Calculated properties

Crystal  Space group  System  Functional  Remark  Result  measured
In2PSb  R3m  neutral Sb vacancy (V(Sb)), 28-atom supercell, referenced to the pure elements  WC  doubtful: it includes the strain energy of another functional's geometry  E_f 1.30 eV  -
W2GeSi3  Amm2  -  DFT (PBEsol)  -  frequency of the lowest Γ-point optical mode (negative values denote imaginary frequencies) 137.5 cm-1  -
InAl2  P-3m1  -  MACE-MPA-0 (machine-learned potential)  doubtful: it relaxed to a cell whose proportions differ from the given one's by over 8%  V/N 20.2 Å³ per atom  -
Hf2WTiO8  Cmmm  neutral Hf vacancy (V(Hf)), 24 atoms/cell  DFT (LDA)  doubtful  DOS near EF (about ±0.4 eV) 0.000 states/eV per atom  -
Y2C electride(11-20) surface  -  5.4 Å slab  DFT (PBE)  -  DOS near EF (about ±0.2 eV) 1.212 states/eV per atom  -
MgSn2O3  C2/m  -  PET-OMat-S+D3(BJ) (machine-learned potential)  -  V/N 17.1 Å³ per atom  -
β-ZrSi  -  -  DFT (PBEsol)  -  V/N 17.2 Å³ per atom  volume = 17.49 Å³/atom (diffraction)
MgZnO2  P3m1  -  PBE0@PBE  -  computed widest DOS gap near the Fermi level EF 4.220 eV; computed electronic gap between occupied and empty levels 4.220 eV  MgZnO2 (alloy, P63mc): band gap = 4.5 eV (film)
BaPbS2O8  Pmc21  neutral S vacancy (V(S)) (site 2 of 2), 24 atoms/cell  DFT (PBE)  -  total magnetic moment per cell 2 μB; largest local magnetic moment (spin contribution) 0.571 μB  -
SiSn(10-10) surface  P63mc  11.0-Å-thick slab passivated with hydrogen  HSE06@PBE  -  valence band maximum below the vacuum level 4.74 eV  -
SnSi2Ge3(11-20) surface  P3m1  6.1-Å-thick slab passivated with hydrogen  PET-OMAD-S (machine-learned potential)  -  surface energy referenced to the bulk and molecular H2 0.241 J m⁻²  -
NbW2Mo3  Amm2  (010) surface, 4.5 Å film  DFT (PBE)  -  mean NN distance 2.610 angstrom; z_max − z_min of the slab's atomic positions 2.547 angstrom; minimum nearest-neighbour distance 2.561 angstrom  -